Simulation summary

compound	space group	system	method	theoretical electronic band gap [eV]	observed
cubic HfO2	-	-	HSE06@PBE	5.50	HfO2 (phase not stated): band gap = 5.5 eV (bulk)
Hf1 Pt2 S8 Ti1	C2/m, No. 12	-	AM05	0.19	-
In3 O4	Fd-3m, No. 227	-	DFT-HSE06	0.00	-
Au1 In2	P-3m1, No. 164	-	rSCAN	0.00	Au1 In2 (Fm-3m): band gap = 0 eV (a metal, no gap)
Ge1 Si7	P-43m, No. 215	biaxially strained by -3.6% in the (001) plane	DFT-r2SCAN	0.25	-
WVS2Te2	P-6m2	on the lattice of WMoS2Te2	rev-vdW-DF2	0.00	-
S	P3121, No. 152	-	revPBE+D3	1.94	S (Fddd): band gap = 2.65 eV (direct)
Fe1 O3 Sb1	R3m, No. 160	+3% strain applied along the [1-100] axis	LAK	0.00	-
Ga2 In1 O6 Sc1	R3, No. 146	biaxially strained by -3% in the (0001) plane	DFT-HSE06	4.80	-
Ga2 O3	C2/c, No. 15	-	PBE0@PBE	4.94	Ga2 O3 (β): band gap = 4.6 eV (bulk sample, REELS)
inverse spinel Cd2SnO4	Imma, No. 74	-	DFT-r2SCAN	0.65	-
GaScN2	P3m1	-	GW (G₀W₀@PBE)	2.92	-